Calculated properties

With HSE06, we obtain for Zr incorporated on the Sc sublattice (site 2 of 2) in LaSc2BiO6 [R3, no. 146] (25% Zr substitution) a computed maximum gap around the Fermi energy of 2.781 eV and a computed HOMO-LUMO gap of 0.000 eV.
With r2SCAN, we obtain for a neutral Mo vacancy defect in molybdenum(VI) oxide-II [P2_1/m, no. 11] (32-site supercell) a computed maximum gap around the Fermi energy of 1.637 eV and a computed HOMO-LUMO gap of 0.692 eV. In the lab, undoped MoO3 (orthorhombic alpha-MoO3, Pnma) shows a band gap of 3.2 eV.
Calculations on Al incorporated on the Zn sublattice (site 2 of 2) in MgCd3Zn2S6 [P3m1, no. 156] (site fraction 1/6) with PBEsol0 yield a computed maximum gap around the Fermi energy of 1.950 eV and a computed HOMO-LUMO gap of 0.000 eV.
With PBE+D3(BJ), we obtain for t-selenium a computed maximum gap around the Fermi energy of 0.467 eV and a computed HOMO-LUMO gap of 0.467 eV. Experiment gives it a band gap of 1.8 eV (grey (trigonal)).